Q: What does HSE06@PBE give for the (001) surface of theta-Al2O3 [C2/m] (22.0 Å film)?
A: The calculated direct band gap is 4.624 eV.
In the lab, bulk Al2O3 (R-3c) shows a band gap of 8.8 eV.

Q: What does PBE+D3 give for a nanosheet of In2Ga4SeS5 [Cm, no. 8] (2-layer) (remark: doubtful)?
A: The electron affinity is 4.3 eV.

Q: What does LDA give for Pb4Hf2TiSnO12 [I4mm, no. 107]?
A: The harmonic mean of the directional hole effective masses is 0.583 m_0.

Q: What does PW91 give for Ag2AlGaTe4 [I-4, no. 82]?
A: The harmonic mean of the directional hole effective masses is 0.165 m_0, the GH is 16.38 GPa, the Young's modulus E in the Hill approximation is 43.90 GPa, the ω_max(Γ) of the simulation cell is 295.6 cm^-1, the AgAlTe2–AgGaTe2 mixing energy (I-42d endmembers as reference) is 1.292 meV atom⁻¹ and the isotropic Poisson ratio (VRH) is 0.340.